Simulation summary

Formula; Space group; Functional; Volume [Å³/atom]; observed
Cs2SbICl6; No. 225; r2SCAN+rVV10; 36.7; -
MgTi4MnBi2; I4/mcm; r²SCAN; 19.3; -
Na2LuIO6; P21/c; GGA-PBE; 12.7; -
Ca5ZnPb3; P63/mcm; r²SCAN; 29.7; -
lutetium platinum boride (LuPt3B); No. 221; GGA-PBE; 16.0; -
Li2CuP; P63/mmc; r²SCAN; 13.4; volume = 13.67 Å³/atom (150 K, diffraction)
CsHfO2F; No. 123; r2SCAN+rVV10; 15.3; -
barium cobalt iron oxide (Ba4CoFe3O11); No. 107; r²SCAN; 13.2; -
potassium lithium vanadium oxide (K2LiVO4); No. 12; r²SCAN; 15.0; volume = 15.24 Å³/atom (diffraction)
NaBiO2; P-3m1; r²SCAN; 18.1; NaBiO2 (C2/c): volume = 15.60 Å³/atom (diffraction)
iron molybdenum fluoride (FeMoF6); No. 83; r2SCAN+U; 15.1; -
EuPd2; Fd-3m; r²SCAN; 19.5; -
PbOs2O6; R-3m; r²SCAN; 12.5; -
rubidium manganese chloride (Rb2Mn3Cl12); No. 69; GGA-PBE; 28.1; -
lithium thallium oxide (Li3TlO3); No. 162; HSE06; 10.6; -
PbReO4Cl; No. 176; r2SCAN+rVV10; 18.2; PbReO4Cl (Pmn21): volume = 17.10 Å³/atom (173 K, diffraction)
lithium lutetium phosphide (Li3LuP2); No. 164; r²SCAN; 15.5; -
K2NiAs2; Cmcm; PBE0; 26.8; volume = 26.32 Å³/atom (diffraction)
NaAcTe2; Fm-3m; GGA-PBE; 32.4; -
cobalt fluoride (CoF4); No. 14; r2SCANh; 12.2; -
Zr4SiP; No. 97; r²SCAN; 18.9; -
Re3S4Br; No. 2; r2SCAN+rVV10; 21.5; -
lithium cadmium chloride (Li2CdCl4); No. 7; r2SCAN+rVV10; 21.8; -
cesium silver molybdenum chloride (Cs2AgMoCl6); No. 225; r2SCAN+rVV10; 27.3; -